Lattice constant c: calculated and measured

LaGa6 (P4/nbm). Calculations give 7.691 Å with r2SCAN and 7.676 Å with PBEsol. Experiment gives 7.705 Å (X-ray diffraction) and 7.692 Å (Ga6Pu type).

NaSn2As2 (R-3m). Calculations give 27.62 Å with rev-vdW-DF2, 27.52 Å with PBEsol, 27.65 Å with r2SCAN and 28.05 Å with PBE. Experiment gives 27.594 Å (trigonal layered, SnAs bilayers, hexagonal setting, powder XRD), 27.581 Å (diffraction) and 27.562 Å (rhombohedral layered Zintl phase, hexagonal setting, powder XRD).

Sr4IrO6 (R-3c). Calculations give 11.85 Å with r2SCAN. In the lab it is 11.9 Å (K4CdCl6 type, X-ray diffraction).

Sr2NiMoO6 (I4/m). Calculations give 7.877 Å with PBEsol, 7.923 Å with r2SCAN and 8.024 Å with PBE+U. Measurements give 7.89 Å, 7.896 Å (diffraction) and 7.897 Å (295 K, neutron powder diffraction).

CeCoGeH (P4/nmm). Calculations give 7.426 Å with r2SCAN. In the lab it is 7.735 Å (diffraction).

LaCuNb2O7Br (P4/mmm). Calculations give 11.71 Å with r2SCAN. Measurements give 11.7 Å (average tetragonal cell) and 11.706 Å (powder).

EuCrO4 (I41/amd). Calculations give 6.303 Å with PBEsol. Experiment gives 6.33 Å (diffraction).

Ti2N (I41/amd). Calculations give 8.704 Å with LDA. Measurements give 8.787 Å (δ') and 8.591 Å (delta', ThSi2 type, 298 K, composition about 38 at.% N).